compound, symmetry, lab value, theory, computed band gap [eV]
Cd2BaP2, I4/mmm, "Cd2BaP2 (P-3m1): band gap = 1.46 eV (powder, photoluminescence)", SCAN+rVV10, 0.33
TiTaAl2, Cmmm, -, LDA, 0.00
HfAgCuIn, F-43m, -, HISS+SOC, 0.00
Sc2MoN4, Fddd, -, MS-B86bl, 0.76